{"formula": "titanium(III) oxychloride", "sg": "No. 59", "case": "biaxial ε∥ = +3%, (001) plane", "measured": "unstrained TiOCl (Pmmn): volume = 17.14 Å³/atom (diffraction)", "xc": "r2SCAN+D3(BJ)", "volume [Å3/atom]": 17}
{"formula": "Co-Al compound CoAl₂", "sg": "No. 63", "xc": "MACE-MPA-0 (machine-learned potential)", "remark": "doubtful: it relaxed to a cell whose proportions differ from the given one's by over 8%", "lowest zone-center optical phonon frequency (negative if imaginary) [cm⁻¹]": 91.50}
{"formula": "ordered Mg₀.₂₅Zn₀.₇₅S", "sg": "No. 156", "case": "biaxial ε∥ = -0.75%, (0001) plane", "measured": "Mg0.25Zn0.75S (alloy, P63mc): band gap = 3.95 eV (film, 300 K, optical transmission)", "xc": "DFT-HSE06", "calculated Eg^dir [eV]": 3.603}
{"formula": "SnSi4C5", "sg": "R3m", "case": "+1.5% biaxial strain in the (10-10) plane, other dimensions held", "xc": "GFN1-xTB (tight binding)", "calculated bandgap energy [eV]": 1.8}
{"formula": "zinc-blende GaSb", "sg": "F-43m", "xc": "vdW-DF2", "volume [Å3/atom]": 34}
{"formula": "BaPbTi₂O₆ (barium lead titanium oxide)", "sg": "No. 25", "xc": "DFT-r2SCAN", "remark": "doubtful: it relaxed to a cell whose proportions differ from the given one's by over 8%", "volume [Å3/atom]": 13}
{"formula": "Ru-Ni-Cu-Al compound RuNiCuAl", "sg": "No. 99", "case": "uniaxial [001] strain of +2%, laterally clamped", "xc": "WC", "average DOS within approximately ±0.2 eV of the Fermi level [states/eV per atom]": 1.007, "average band velocity magnitude at EF [10⁵ m/s]": 2.575, "strain energy [meV atom⁻¹]": 4.003, "uniaxial stress (+ tensile, − compressive) [GPa]": 4.968}
{"formula": "Ba₃HfZr₂O₉ (barium hafnium zirconium oxide)", "sg": "No. 123", "xc": "HSE06@PBE", "calculated bandgap energy [eV]": 5.1}
{"formula": "CdZnSe2", "sg": "P3m1", "xc": "PBE+D4", "volume [Å3/atom]": 26}
{"formula": "ordered Ga₀.₅Al₀.₅As₀.₅Sb₀.₅", "sg": "No. 156", "case": "uniaxial strain ∥ [0001]: -1.6%", "xc": "DFT-PBE", "volume [Å3/atom]": 26}
{"formula": "ZrTi3O8", "sg": "P1", "case": "+1% biaxial strain in the (001) plane", "xc": "DFT-PBE", "strain energy [meV atom⁻¹]": 1.387, "average of the two in-plane principal stresses (tension taken as positive) [GPa]": 1.961}
{"formula": "SrAl₂PbO₆ (strontium aluminum lead oxide)", "sg": "No. 44", "case": "under 3 GPa", "xc": "RPBE", "calculated Eg^dir [eV]": 0.301}
{"formula": "ordered Ge₀.₅Si₀.₅O₂", "sg": "No. 65", "xc": "DFT-PBE", "bulk modulus K [GPa]": 237}
{"formula": "ordered SrZr₀.₅Hf₀.₅O₃", "sg": "No. 99", "xc": "MACE-MPA-0 (machine-learned potential)", "bulk modulus K [GPa]": 142}
{"formula": "V₂W₅N₇ (vanadium tungsten nitride)", "sg": "No. 38", "case": "applied [010]–[001] shear of +1.5%", "xc": "PET-MAD-S 1.6 (machine-learned potential)", "strain energy [meV atom⁻¹]": 0.974, "τ [GPa]": 2.265}
{"formula": "Fe2NiCu2", "sg": "Immm", "xc": "SevenNet-0 (machine-learned potential)", "remark": "without LO-TO splitting", "maximum zone-center phonon frequency (no LO-TO splitting) [cm⁻¹]": 222}
{"formula": "half-Heusler TiCoAs", "sg": "F-43m", "xc": "DFT-PBEsol", "volume [Å3/atom]": 14}
{"formula": "KPd₂As₂ (potassium palladium arsenide)", "sg": "No. 123", "xc": "DFT-PBE", "ΔEf [eV per atom]": -0.4}
{"formula": "AlGaN2", "sg": "P4/mmm", "xc": "PBE+D3(BJ)", "remark": "without LO-TO splitting", "maximum zone-center phonon frequency (no LO-TO splitting) [cm⁻¹]": 649}
{"formula": "cubic BaCl2", "sg": "Fm-3m", "measured": "volume = 32.95 Å³/atom (diffraction)", "xc": "CHGNet 0.3.0+D3(BJ) (machine-learned potential)", "volume [Å3/atom]": 32}
{"formula": "ordered Ga₀.₂₅Al₀.₇₅P₀.₅As₀.₅", "sg": "No. 6", "case": "uniaxial strain ∥ [001]: +0.8%", "xc": "DFT-PBEsol", "lowest zone-center optical phonon frequency (negative if imaginary) [cm⁻¹]": 71.69}
{"formula": "modified-fluorite ruthenium dioxide", "xc": "DFT-PBE", "average DOS within approximately ±0.4 eV of the Fermi level [states/eV per atom]": 0.500}
{"formula": "Sn₂Si₃CGe₄", "sg": "No. 160", "case": "biaxial ε∥ = +1.5%, (0001) plane", "xc": "GFN1-xTB (tight binding)", "volume [Å3/atom]": 22}
{"formula": "HfZrCN", "sg": "P21/m", "xc": "DFT-PBEsol", "volume [Å3/atom]": 12}
{"formula": "Cs₂HgTe₂ (cesium mercury telluride)", "sg": "No. 55", "xc": "DFT-PBEsol", "calculated density [g/cm³]": 5.110, "avg. NN distance rNN [Å]": 3.122, "a-axis lattice constant [Å]": 8.713, "length of lattice vector b [Å]": 10.63, "c-axis length [Å]": 5.064, "avg. 1NN shell distance (Te site) [Å]": 2.618}
{"formula": "SnMgGe2N4", "sg": "Cm", "case": "-2.4% biaxial strain in the (001) plane", "xc": "DFT-PBE", "remark": "doubtful: the k-points may have missed a band edge, or a crossing of bands", "electron band mass [m_e]": 0.54}
{"formula": "Rb2KCrF6", "sg": "Fm-3m", "xc": "DFT-PBE", "electron band mass [m_e]": 2.57}
{"formula": "SiO2", "sg": "C2221", "case": "+1% uniaxial strain along [001]", "measured": "unstrained SiO2 (C2221): volume = 15.08 Å³/atom (diffraction)", "xc": "WC", "volume [Å3/atom]": 16}
{"formula": "silicon carbide", "sg": "No. 156", "measured": "SiC (phase not stated): formation enthalpy = -65.3 kJ/mol (298 K)", "xc": "PET-OMat-S (machine-learned potential)", "ΔEf [eV per atom]": 0.3}
{"formula": "rutile GeO2", "sg": "P42/mnm", "case": "at 10 GPa", "measured": "GeO2 (P42/mnm) at ambient pressure: volume = 9.22 Å³/atom (diffraction)", "xc": "DFT-PBEsol", "volume [Å3/atom]": 9}
{"formula": "MnFeNi", "sg": "P3m1", "xc": "DFT-PBEsol", "volume [Å3/atom]": 10}
{"formula": "RuNi3Si8", "sg": "Cmmm", "xc": "DFT-PBE", "remark": "doubtful: it includes the strain energy of another functional's geometry", "ΔEf [eV per atom]": -0.3}